Calculated properties

crystal & space group & case & functional & remark & result & measured \\
\hline
Sr2SnTe3 & P-3m1 & - & hybrid DFT (HSE06) & - & cell volume per atom 36.0 A^3/atom & - \\
rock-salt NaCl & Fm-3m, #225 & - & SevenNet-0 (machine-learned potential) & - & bulk modulus B$_0$ 26 GPa & bulk modulus 25.3 GPa \\
RbBiS$_2$ & R3m, #160 & - & DFT (PBEsol) & - & electron band mass 0.22 m0 & - \\
MnNiTe2O8 & P-3m1 & - & mTASK & - & magnetic moment 0.25 μB/atom & - \\
CS$_2$ & P4$_2$/mnm, #136 & under an applied pressure of 6 GPa & r2SCAN+rVV10 & doubtful & harmonic mean of the directional hole effective masses 0.572 m0 & - \\
ZnAu2GeS4 & Pmn21 & - & PET-OMat-S (machine-learned potential) & - & cell volume per atom 23.4 A^3/atom & - \\
HgSnF$_6$ & R-3, #148 & - & hybrid DFT (HSE06) & - & calculated direct band gap 4.460 eV & - \\
NiPtO$_4$ & P-3m1, #164 & - & optB88-vdW & doubtful: the gap is so narrow that the bands may be inverted & harmonic mean of the directional hole effective masses 2.721 m0 & - \\
Rb$_3$TaTe$_4$ & I-43m, #217 & +2.4% equibiaxial strain in (001) & DD-PBE0 & - & calculated band gap 2.59 eV & - \\
ScTaS$_4$ & P2/m, #10 & +2.4% equibiaxial strain in (100) & DFT-LDA & - & cell volume per atom 20.0 A^3/atom & - \\
Zr$_2$Cr$_2$CN$_3$ & Imm2, #44 & - & DFT (r2SCAN) & - & magnetic moment 0.32 μB/atom & - \\
ordered PbHg$_{1.5}$Zn$_{0.5}$S$_3$ & P3m1, #156 & - & DFT (PBEsol) & - & cell volume per atom 27.0 A^3/atom & - \\
ordered AlTa$_{0.5}$Nb$_{0.5}$O$_4$ & P2, #3 & - & DFT (r2SCAN) & - & volumetric mass density 6.282 g/cc; avg. NN distance r$_{NN}$ 1.893 Å; a-axis lattice constant 4.532 Å; lattice parameter b 5.453 Å; c lattice constant 4.877 Å; cell angle beta (conventional cell) 91.64 degrees & - \\
Co$_2$WSi$_2$ & I4/mmm, #139 & - & hybrid DFT (HSE06) & - & cell volume per atom 12.0 A^3/atom & - \\
Y$_3$NiLiCuAl$_3$ & P-62c, #190 & +1.6% equibiaxial strain in (0001) & DFT (PBEsol) & - & cell volume per atom 19.1 A^3/atom & - \\
Ti$_2$TaAl$_3$ & Cmmm, #65 & ε_[100] = -3.6%, uniaxial & DFT (PBEsol) & - & cell volume per atom 15.8 A^3/atom & - \\
CaK$_2$Se$_2$ & P-3m1, #164 & -0.8% equibiaxial strain in (10-10) & PET-OMat-S (machine-learned potential) & - & cell volume per atom 32.3 A^3/atom & - \\
TiZnIn & P63/mmc & - & hybrid DFT (HSE06) & - & calculated band gap 0.00 eV & - \\
BaTeF$_6$ & C2/m, #12 & - & DFT (r2SCAN) & - & E$_{form}$ -2.91 eV atom⁻¹ & - \\
NiCO3 & R-3c & +1% uniaxial strain along [1-100] & DFT (PBEsol) & not the ground state & maximum spin magnetic moment on a single atom 1.592 Bohr magnetons; energy relative to the unstrained structure 0.583 meV/atom; uniaxial stress (tension positive) 2.357 GPa & NiCO3 (R-3c): ordered moment 1.9 μB (for Ni, at 4.5 K, by neutron diffraction, on a powder) \\
ordered Cs$_{0.5}$K$_{0.5}$CaP & P4mm, #99 & - & MVS & - & harmonic mean of the directional hole effective masses 0.915 m0; 50th-percentile optical transition energy 4.791 eV & - \\
Sc$_5$Co$_4$Ga & P4/mmm, #123 & ε_[100] = +1.6%, uniaxial & SevenNet-l3i5 (machine-learned potential) & - & energy relative to the unstrained structure 1.215 meV/atom; uniaxial stress (tension positive) 1.492 GPa & - \\
HfZrCu2Ga2 & P-6m2 & P-6m2 order with 75% unlike pairs & DFT (r2SCAN) & - & calculated band gap 0.00 eV & - \\
C46H54Si2 & P-1 & at 2 GPa & vdW-DF-C09 & - & electron band mass 2.42 m0 & - \\
AgAu5P & P4/mmm & on the lattice of MgAu5P & OFR2 & - & mean density of states in a window of roughly ±0.2 eV centred on E$_F$ 0.356 states/eV per atom & - \\
Ni$_3$Cu$_2$Ga & Cmmm, #65 & uniaxial [001] strain of +3%, laterally clamped & DFT (r2SCAN) & - & calculated band gap 0.00 eV & - \\
Li$_2$GeCl$_4$ & I4/mmm, #139 & constrained to the Li$_2$GeBr$_4$ lattice & hybrid DFT (HSE06) & - & calculated direct band gap 2.597 eV; harmonic mean of the directional hole effective masses 0.289 m0 & - \\
Ag$_2$CdGeS$_2$Se$_2$ & Fmm2, #42 & - & hybrid DFT (HSE06) & - & calculated direct band gap 1.184 eV & - \\
ZnTlGaSe$_2$Te$_2$ & C2, #5 & - & DFT (PBEsol) & doubtful: the gap is so narrow that the bands may be inverted & harmonic mean of the directional hole effective masses 0.117 m0 & - \\
ordered In$_{0.5}$Ga$_{0.5}$As$_{0.75}$Sb$_{0.25}$ & Fmm2, #42 & - & hybrid DFT (HSE06) & doubtful: it includes the strain energy of another functional's geometry & E$_{form}$ -0.34 eV atom⁻¹ & - \\
Co$_2$GaGe & Fm-3m, #225 & constrained to the Co$_2$AlGe lattice & BEEF-vdW & - & calculated band gap 0.00 eV & - \\
V4WCr3N4 & Amm2 & - & DFT (r2SCAN) & - & cell volume per atom 10.0 A^3/atom & - \\